| formula | space group | functional | atomic volume [A^3/atom] | measured |
|---|---|---|---|---|
| RbIn4As4 | P-3m1 | r²SCAN | 30 | - |
| ZnMoO4 | P2/c | HSE | 11 | ZnMoO4 (P-1): volume 14.27 Å³/atom (diffraction) |
| Cu3TeSe2 | Imm2 | GGA-PBEsol | 20 | - |
| Ag2ZnO2 | I4/mmm | HSEsol | 20 | - |
| KAgAu | Pmma | r2SCAN+rVV10 | 26 | - |
| KNa8V3O3S9 | Cc | HSE | 22 | - |
| Ga4GeTe2Se2 | C2 | r2SCANh | 27 | - |
| ordered YGa0.5Al2.5 | Cmcm | r²SCAN | 19 | - |
| Ag2Be5S6 | P-4m2 | HSE | 15 | - |
| Be5Al6O14 | P1 | r²SCAN | 8 | - |
| CsPrCdS3 | Cmcm | r2SCAN+rVV10 | 30 | - |
| Pb2DyTaO6 | P2_1/c | r²SCAN | 15 | - |
| BaLa2MnS5 | I4/mcm | r²SCAN | 25 | volume 24.61 Å³/atom (diffraction) |
| Ba2ZnTeO6 | Fm-3m | HSE | 13 | - |
| ZnFeO2 | Pmc2_1 | r2SCAN+U | 12 | - |
| Ga3VO7 | R3m | r²SCAN | 12 | - |
| ordered Mg0.75Hg0.25Se | P-43m | r²SCAN | 27 | - |
| Hf5AuBi2 | I4/mcm | r2SCAN+rVV10 | 22 | - |
| Na2Sn2Br3Cl3 | R3 | r2SCAN+rVV10 | 31 | - |
| YGeAsO6 | P312 | HSE | 11 | - |
| GaGeSbO6 | P42nm | r²SCAN | 10 | - |
| cubic BAs | F-43m | r²SCAN | 14 | volume 13.63 Å³/atom (diffraction) |
| Zn3N2 | C2/m | HSE | 13 | - |
| CsRb3Mg2I8 | Pm | r2SCAN+rVV10 | 45 | - |